Simulation summary

With rVV10, we obtain for rock-salt zirconium mononitride an elastic constant C33 of 506 GPa, an elastic constant C44 of 111 GPa and an elastic constant C66 of 111 GPa. In experiments on it, the C44 is 138 GPa (295 K, neutron scattering).
With HSEsol, we obtain for CeOs₄P₁₂ (Im-3) a calculated least direct gap of 0.38 eV. Experimentally, CeOs4P12 (Im-3) has an optical gap of 0.3 eV (filled skutterudite, optical).
With r2SCAN-L, we obtain for 211 MAX phase Ti₂AlC a lattice constant a of 3.054 Å and a lattice constant c of 13.658 Å. As measured, it has a = 3.04, c = 13.6 Å (MAX phase).
Calculations on Tl4Nb2S11 (P-1) with r2SCANh yield a volume of 26.8 Å³ per atom. Experiment gives it a volume of 25.44 Å³/atom (diffraction).